DFT results

PBE predicts that In2CO [P4/mmm, #123] (-1% biaxial strain in the (001) plane) has an out-of-plane strain normal to (001) of 0.781 %.
SevenNet-l3i5 (machine-learned potential) gives SnPbSSe [P3m1, #156] a wavenumber of the lowest-lying optical phonon at the Brillouin zone centre (negative if imaginary) of 27.82 cm⁻¹.
WC gives MgCd2ZnS4 [P3m1, #156] (P3m1 order with 40% unlike pairs) a calculated band-gap energy of 1.7 eV.
PBE+D3 predicts that Ga4P3As [Amm2, #38] has a CBM effective mass of 0.12 m_e.
r²SCAN gives PdPtSbI [P3m1, #156] an E_form of -0.2 eV per atom.
vdW-DF-cx predicts that HfPtSi [Pnma, #62] has a volume per atom of 16 Å³/atom. Experimentally, it has a volume of 15.91 Å³/atom (diffraction).
GLLB-SC gives zinc selenide (ZnSe) [P3m1, #156] (on the lattice of ZnS) a CBM effective mass of 0.15 m_e. As measured, unstrained ZnSe (F-43m) has an electron mass of 0.134 m_e.
PBEsol predicts that TiGeSi [C2/c] (+0.8% biaxial strain in the (001) plane) has a length of lattice vector a of 4.921 Å, a b-axis length of 8.433 Å, a unit cell dimension c of 4.954 Å, a volumetric mass density of 5.529 g/cm³, an average nearest-neighbor distance of 2.567 Å and a smallest first-neighbour distance of silicon of 2.561 Å.
LDA predicts that PdPt2Ni9 [P4/mmm] has a magnetic moment per atom of 0.6 μ_B/atom.
PBEsol gives VTiO3 [Pm-3m, #221] (at 4 GPa) a magnetic moment per atom of 0.6 μ_B/atom.
TPSS predicts that TiZn2 [P6_3/mmc, #194] (-0.5% uniaxial strain along [11-20]) has a density of states within about 0.4 eV of the Fermi energy of 0.659 states/eV per atom, a spin polarisation of the electronic states near the Fermi level of -13.28 % and a largest single-site spin moment (m_max) of 0.956 μ_B.
r2SCAN+D3(BJ) predicts that TiSnTaS6 [P3m1, #156] has a volume per atom of 20 Å³/atom.